Computed values

compound	space group	system	functional	remark	result	observed
OsSi7	R-3	-	HSE06	-	calculated minimum direct band gap 1.01 eV	-
CoAsTe	P213, no. 198	-	HSE06	-	calculated minimum direct band gap 1.16 eV	-
WSe2 (tungsten diselenide)	P63mc, no. 186	-	an optimally tuned hybrid (PBE-based)	-	tuned percentage of short-range HF exchange 10.1 %; Wannier function spread (tuning orbital) 4.41 Å²	-
KBaAs	F-43m, no. 216	-	r²SCAN+rVV10	-	magnetic moment per atom 0.0 Bohr magnetons per atom	-
Sm2B4O9	P-1, no. 2	(10-1) facet	r2SCAN	4f levels left out	VBM depth below vacuum 7.2 eV	-
LiNiGa	P-3m1, no. 164	-	r2SCAN	-	magnetic moment per atom 0.0 Bohr magnetons per atom	-
MnVF4	P2/m	-	r²SCAN+U	-	bulk elastic modulus 56 GPa	-
PtGe2 (platinum digermanide)	Fm-3m, no. 225	(110) facet	r2SCAN	-	specific surface energy 0.8 J/m2	-
Ti7N8	Fm-3m, no. 225	spin-orbit: if heavy	r2SCAN	-	Allen-Dynes logarithmic average frequency ωln (r2SCAN, any SOC correction included) 39.2 meV; clean-limit λL (r2SCAN, SOC-corrected where applicable) 46 nm; r2SCAN superconducting coherence length in the clean limit, including any spin-orbit correction 151 nm; spread of the SC gap Δ(k) over the FS (r2SCAN, incl. any SOC correction) 75 %; product λ⟨ω²⟩ of EPC constant and mean square phonon frequency in r2SCAN, with any SOC correction 1164 meV²	-
Co3P (tricobalt phosphide)	P4/nmm, no. 129	-	r2SCAN	-	bulk elastic modulus 227 GPa	-
SrZn2Sb2	P-3m1, no. 164	-	r2SCAN	-	ΔHf -0.6 eV/atom	-
CaRhIr	Cmcm, no. 63	(112) facet	r2SCAN	-	specific surface energy 1.6 J/m2	-
SrPt4As6	R-3	-	HSE06	-	calculated bandgap energy 0.8 eV	-
ZrIBr	Pnnm	-	r2SCAN	-	bulk elastic modulus 21 GPa	-
Ba2AgAs	Fm-3m	-	HSE06	-	calculated minimum direct band gap 0.83 eV	-
YSc2Zr2N5	C2/m	(31-2) surface	r2SCAN	-	work function φ 1.9 eV	-
CdSb2Se2S2	R-3m, no. 166	-	r²SCAN+rVV10	-	bulk elastic modulus 41 GPa	-
Li2NiSn	F-43m, no. 216	-	r2SCAN	-	bulk elastic modulus 70 GPa	-
MgZnGe2As4	P2221, no. 17	-	r2SCAN	-	ΔHf -0.3 eV/atom	-
ZrO2	Pbcn	-	HSE06	-	calculated minimum direct band gap 5.96 eV	ZrO2 (monoclinic, P21/c): smallest direct gap = 5.3 eV (electron energy loss spectroscopy)
CeBi6O12	P1, no. 1	(1-10) facet	r2SCAN	-	specific surface energy 0.4 J/m2	-
PbTbF5	P3m1	-	r2SCAN	-	G 19 GPa; Young's modulus of elasticity 52 GPa	-
LiGeNbO5	P21/c, no. 14	-	r²SCAN+rVV10	-	volume 13 Å^3/atom	LiGeNbO5 (Pnma): volume = 12.18 Å³/atom (diffraction)
GaGe2	Pmma, no. 51	-	r2SCAN	-	volume 21 Å^3/atom	-